First-principles data

With r2SCAN+rVV10, we obtain for LiNa5Se6 [P-62m] (uniaxially strained by +1.6% along [001]) a density of states within about 0.4 eV of the Fermi level of 0.179 states/eV per atom.

Calculations on Co3SeSn2Te [R3m] (under biaxial strain of -1.5% in the (10-10) plane) with PET-OMat-S (machine-learned potential) yield a volume of 18 Å³ per atom.

With GGA-PBE, we obtain for LuYO3 [P3m1] a hole mass (harmonic mean over directions) of 0.861 m_e.

Calculations on TaSi3Ge4 [P-43m] with SevenNet-0 (machine-learned potential) yield a volume of 23 Å³ per atom.

Calculations on Cd5PbS2Se4 [Cm] with PBE0 yield a calculated band gap of 2.2 eV.

With WC, we obtain for Cu6NiPt [Fm-3m] a density of states at the Fermi level of 0.517 states/eV per atom.

Calculations on HgPb2STe2 [P3m1] with RPBE yield a mean electron mass of 0.09 electron masses.

Calculations on CrGeLi2O5 [Pmn21] with r²SCAN yield a net moment of 0.2 μB per atom.

With PET-OMat-S (machine-learned potential), we obtain for N2O3Ti3 [Cmc21] (+2.4% (001) biaxial strain, out-of-plane dimension fixed) an energy relative to the unstrained cell of 18.07 meV/atom and a mean in-plane stress, positive in tension of 9.557 GPa.

Calculations on Cl2Sr [Pnnm] with HSE yield a calculated smallest direct gap of 6.585 eV. As measured, Cl2Sr (Fm-3m) has a band gap of 7.5 eV (Cl K and L2).

Calculations on ordered In0.5Al0.5N [Cm] (under biaxial strain of +2.4% in the (100) plane) with r²SCAN yield a volume of 13 Å³ per atom.

Calculations on ordered Ge2.5Si0.5C [R3m] (under biaxial strain of -1% in the (0001) plane) with GGA-PBE yield a volume of 17 Å³ per atom.

Calculations on Nb2Pd3S8 [Pbam] with GGA-PBE (remark: without LO-TO splitting) yield a top optical phonon of 383 cm⁻¹.

With GGA-PBE, we obtain for MnS [P63/mmc] (6 GPa) a net moment of 0.0 μB per atom.

With GGA-PBE, we obtain for In3N6Sc2Y [Cm] (under biaxial strain of -2.4% in the (001) plane) (remark: doubtful) a hole mass (harmonic mean over directions) of 0.505 m_e.

With rev-vdW-DF2, we obtain for FPW [P-6m2] (1 GPa) a lattice constant a of 2.823 Å, a lattice constant c of 12.78 Å, a density of 8.804 g/cm³ and a mean distance to the nearest neighbour of 2.412 Å.

With GGA-PBEsol, we obtain for BaSrHfTiO6 [Pmmm] a lattice constant a of 4.053 Å, a lattice constant b of 5.687 Å, a lattice constant c of 5.691 Å, a density of 6.928 g/cm³, a mean distance to the nearest neighbour of 2.153 Å and a shortest distance from O to its first shell of neighbours of 1.954 Å.

Calculations on BiFe2O10Sr5 [I4/mmm] with PBE+U yield a volume of 15 Å³ per atom.

With DFT-LDA, we obtain for In3AlPAs3 [R3m] (-0.75% biaxial strain in the (0001) plane) a lattice constant a of 4.131 Å, a lattice constant c of 40.97 Å, a density of 5.159 g/cm³, a mean distance to the nearest neighbour of 2.509 Å, a shortest distance from P to its first shell of neighbours of 2.519 Å and a longest distance from P to its first shell of neighbours of 2.528 Å.

With PBE+D3(BJ), we obtain for a 2D sheet of AlAs2B (constrained to the AlBP2 lattice) a calculated band gap of 1.5 eV.

Calculations on IrPt3Ni4Si8 [Pm] with r²SCAN (remark: doubtful: it includes the strain energy of another functional's geometry) yield an energy of formation of -0.6 eV per atom.

Calculations on ordered Sc0.5In0.5N [P4/mmm] (uniaxially strained by +2.4% along [110]) with PET-OMat-S (machine-learned potential) (remark: without LO-TO splitting) yield a top optical phonon of 514 cm⁻¹.

With GFN1-xTB (tight binding), we obtain for ordered Ge0.75Sn0.25 [P-3m1] a volume of 26 Å³ per atom.

Calculations on Fe3Ni2 [P4/mmm] (under biaxial strain of +2.4% in the (001) plane) with GGA-PBE (remark: doubtful) yield an energy relative to the unstrained cell of 7.473 meV/atom.

With GGA-PBE, we obtain for FeNiPdPt [Pmm2] (under biaxial strain of +2.4% in the (001) plane) a volume of 14 Å³ per atom.

Calculations on NaLi2CuTiSe4 [P-42m] (-3% biaxial strain in the (001) plane, other dimensions held) with PET-MAD-S 1.6 (machine-learned potential) yield an energy relative to the unstrained cell of 9.220 meV/atom and a mean in-plane stress, positive in tension of -2.135 GPa.

Calculations on rock-salt CsF [Fm-3m] with DFT-LDA yield a mean electron mass of 1.30 electron masses.

Calculations on N3Sc2Y [C2/c] with HSEsol yield a calculated band gap of 0.9 eV.

Calculations on a 2D sheet of ordered WS0.5Se1.5 (ΔL/L_0 = +1.6% along the in-plane direction orthogonal to a shortest lattice vector, other dimensions clamped) with HSE06@PBE yield a calculated smallest direct gap of 1.943 eV.

Calculations on BaHf2O6Sn [Pmm2] (under biaxial strain of -0.8% in the (001) plane) with GLLB-SC (remark: doubtful) yield a hole mass (harmonic mean over directions) of 2.386 m_e.

Calculations on O6SnSr2Zr [P4/mmm] with MACE-MPA-0 (machine-learned potential) yield an energy of formation of -2.8 eV per atom.

With PET-OMat-S (machine-learned potential), we obtain for K2NbO6Ta [Pm] (uniaxially strained by +4.5% along [001]) a volume of 14 Å³ per atom.